Calculated properties

Within GGA-PBE, Al3PAs2 (P3m1) is found to have a CBM effective mass of 0.33 m_0.
Within GGA-PBE, Hf10CrSb5 (I422) is found to have a total magnetic moment per atom of 0.02 μB per atom.
Within PBE+U, CoAl2CrO6 (R3) is found to have a total magnetic moment per atom of 0.30 μB per atom.
Within GGA-PBE, TiAs (P63/mmc) (remark: doubtful: it includes the strain energy of another functional's geometry) is found to have a ΔEf of -0.83 eV/atom.
NbMoAl10 (R-3) was studied in GGA-PBEsol, where its ΔEf equals -0.25 eV/atom.
SrPbTi2O6 (Pmm2) (-2.25% biaxial strain in the (010) plane) was studied in CHGNet 0.3.0 (machine-learned potential), where its energy relative to the unstrained structure equals 5.885 meV per atom and its mean in-plane stress σ∥ (positive = tensile) equals -3.292 GPa.
Cd2SSe (P3m1) was studied in PET-MAD-S 1.6 (machine-learned potential), where its minimum optical phonon frequency ω_min at the Γ point (imaginary modes negative) equals 40.57 cm-1.
Within SevenNet-l3i5 (machine-learned potential), stannite-type Cu2FeSnSe4 is found to have a cell volume per atom of 23.5 Å³ per atom.
Within LDA, half-Heusler TiPtGe (-1% biaxial strain in the (111) plane) (remark: doubtful: it includes the strain energy of another functional's geometry) is found to have an energy relative to the unstrained structure of -1.422 meV per atom.
Ru2RhCo (Pmm2) (+2% biaxial strain in the (001) plane) was studied in GGA-PBEsol, where its total magnetic moment per atom equals 0.00 μB per atom.
Ti2CrN3 (Immm) (+1.6% biaxial strain in the (001) plane, other dimensions held) was studied in GGA-PBEsol (remark: doubtful), where its energy relative to the unstrained structure equals 8.795 meV per atom.
Si2GeO6 (C222) was studied in GGA-PBEsol (remark: doubtful), where its direction-averaged hole mass mh (harmonic mean) equals 2.779 m_0.
Within PET-MAD-S 1.6 (machine-learned potential), Li2SrTa2Te7 (I4/mmm) (remark: without LO-TO splitting) is found to have a top zone-centre optical mode of 311 cm-1.
Measurements on PdIn (B2, Pm-3m) at ambient pressure find a band gap of 0 eV (a metal, no gap). Within rSCAN, CsCl-type PdIn (at 2.5 GPa) is found to have a computed bandgap of 0.00 eV.
monoclinic MnSb2S4 (-1.5% biaxial strain in the (001) plane) was studied in r²SCAN, where its max. atomic spin moment ms equals 4.378 Bohr magnetons.
Within GGA-PBE, InGaPAs (R3m) (+1.5% uniaxial strain along [11-20]) is found to have a cell volume per atom of 25.3 Å³ per atom.
EuTl2 (P63/mmc) was studied in GGA-PBE, where its total magnetic moment per atom equals 2.34 μB per atom.
Within revPBE, ScVPSb (P63mc) (remark: doubtful) is found to have a density of states within about 0.2 eV of the Fermi energy of 0.331 states/eV per atom.
PtNiSi2 (Pmn21) was studied in GGA-PBEsol, where its density of states within about 0.2 eV of the Fermi energy equals 0.265 states/eV per atom.
Within GGA-PBEsol, WRu3O8 (P2/m) (+4.5% biaxial strain in the (001) plane) is found to have a cell volume per atom of 10.7 Å³ per atom.
As measured, unstrained NbCoSn (MgAgAs type, F-43m) has a density of 8.54 g/cm³ (X-ray density). Within GGA-PBEsol, NbCoSn half-Heusler (-0.75% biaxial strain in the (001) plane) is found to have a theoretical density of 8.880 g/cm³, a nearest-neighbor distance averaged over all atoms of 2.542 Å, a shortest center-to-vertex distance in the Co coordination polyhedron of 2.542 Å, a d_max from Co to its first coordination shell of 2.542 Å and an out-of-plane strain ε⊥ for the (001) orientation of 0.486 %.
Ruddlesden–Popper Sr3V2O7 (I4/mmm) (+1% uniaxial strain along [001]) was studied in PET-OMAD-S (machine-learned potential), where its cell volume per atom equals 12.1 Å³ per atom.
When C (Fd-3m) is measured, the smallest direct gap is 7.02 eV (diamond, single crystal, 295 K, reflectance). diamond (C) was studied in GGA-PBEsol, where its computed minimum direct band gap equals 5.562 eV.
Measurements on unstrained BN (hexagonal layered, P63/mmc) find a band gap of 6.08 eV (two-photon excitation spectroscopy). BN (Fmm2) (-3.6% biaxial strain in the (010) plane, other dimensions held) was studied in HSE06@PBE, where its computed bandgap equals 4.84 eV.
Experimentally, CdO (phase not stated) has a band gap of 0.84 eV (low-temperature data where available). Within B3LYP, CdO (F-43m) is found to have a computed bandgap of 1.16 eV.
CoNi3Ge8 (P4/mmm) was studied in r²SCAN, where its density of states within about 0.4 eV of the Fermi energy equals 0.328 states/eV per atom.
Within rev-vdW-DF2, NiCl2 (C2/m) (remark: not the ground state; doubtful) is found to have a CBM effective mass of 1.23 m_0.
Within r2SCAN+rVV10, TiTa2NbCo8 (R3m) (+1.6% uniaxial strain along [0001]) is found to have a total magnetic moment per atom of 0.92 μB per atom.
Pb2Cd3S4Se (Imm2) (-0.75% biaxial strain in the (001) plane) was studied in r²SCAN, where its computed bandgap equals 1.14 eV.
Within LDA, Pt2Ga (P-62m) is found to have a computed bandgap of 0.00 eV.
CoCuAl4 (P4/mmm) was studied in GGA-PBEsol, where its ΔEf equals -0.22 eV/atom.
ordered In0.5Ga0.5Bi (R-3m) was studied in RPBE (remark: doubtful: it includes the strain energy of another functional's geometry), where its ΔEf equals 0.11 eV/atom.